gadolinium niobate (GdNbO₄) (space group I4₁/amd) / MACE-MPA-0 (machine-learned potential) / formation energy: -3.18 eV per atom
PbGeCO (space group R3m) / revPBE (remark: doubtful: it includes the strain energy of another functional's geometry) / formation energy: 0.39 eV per atom
Ru3PtNi8 (space group C2/m) / DFT (PBEsol) / formation energy: 0.14 eV per atom
hafnium titanate (HfTiO₄) (space group P4̄m2) / DFT (PBE) / formation energy: -3.18 eV per atom [lab value: HfTiO4 (orthorhombic alpha-PbO2 type, disordered, Pbcn): formation enthalpy = -2034 kJ/mol (powder, 298 K, oxide-melt solution calorimetry with tabulated oxide enthalpies)]